Calculated properties

Q: What does DFT (r2SCAN) give for L10 NiFe (P4/mmm) (-1.5% biaxial strain in the (001) plane)?
A: The total magnetic moment per atom is 1.72 Bohr magnetons per atom.
Measurements on unstrained Fe0.5Ni0.5 (alloy, Fm-3m) find a saturation moment per atom of 1.65 μB (magnetisation).

Task: estimate the DFT-PBEsol result for ScRuFe2O6 (R3) (+0.75% shear strain between [0001] and [11-20]).
Answer: total magnetic moment per atom 0.10 Bohr magnetons per atom

Task: estimate the DFT-PBEsol result for TiBiFe2O6 (No. 146) (biaxial ε∥ = -1%, (11-20) plane).
Answer: total magnetic moment per atom 0.01 Bohr magnetons per atom

Q: What does DFT-PBEsol give for La2ScRuO6 (Fm-3m)?
A: The total magnetic moment per atom is 0.09 Bohr magnetons per atom.

Task: estimate the DFT-PBEsol result for RuCoPtNi (No. 99) (remark: doubtful).
Answer: total magnetic moment per atom 0.28 Bohr magnetons per atom

Task: estimate the BLYP result for NiAs-type CrTe (P63/mmc) (-2% biaxial strain in the (0001) plane).
Answer: total magnetic moment per atom 1.99 Bohr magnetons per atom
Experimentally, unstrained CrTe (NiAs type, P63/mmc) has a saturation moment per atom of 1.23 μB.

Task: estimate the DFT-PBEsol result for Ba2CoMoO6 (No. 225) (biaxial ε∥ = -1%, (001) plane).
Answer: total magnetic moment per atom 0.30 Bohr magnetons per atom

Task: estimate the DFT-PBEsol result for Pb2ZrRuO6 (P4/mmm).
Answer: total magnetic moment per atom 0.18 Bohr magnetons per atom

Task: estimate the DFT-PBE result for CaMnPb2 (I4/mmm) (remark: not the ground state).
Answer: total magnetic moment per atom 0.94 Bohr magnetons per atom

Task: estimate the DFT-PBE result for CrNbS2O10 (No. 75).
Answer: total magnetic moment per atom 0.19 Bohr magnetons per atom

Q: What does DFT-PBE give for Zr5Fe2B2C5 (Cmmm)?
A: The total magnetic moment per atom is 0.00 Bohr magnetons per atom.

Q: What does SCAN give for B2 CoFe (No. 221)?
A: The total magnetic moment per atom is 2.42 Bohr magnetons per atom.
When it is measured, the saturation moment per atom is 2.42 μB (magnetization).

Task: estimate the PBE+U result for a 2D form of chromium sulfide bromide (CrSBr) (uniaxially strained in-plane by -2.4%, normal to a shortest lattice vector).
Answer: total magnetic moment per atom 1.00 Bohr magnetons per atom

Task: estimate the PBE+U result for PbMn3O7 (P21/m).
Answer: total magnetic moment per atom 0.82 Bohr magnetons per atom

Task: estimate the AM05 result for TaCoCr (No. 156).
Answer: total magnetic moment per atom 0.97 Bohr magnetons per atom

Q: What does DFT (r2SCAN) give for Rb3CrSi2O7 (C2/c)?
A: The total magnetic moment per atom is 0.23 Bohr magnetons per atom.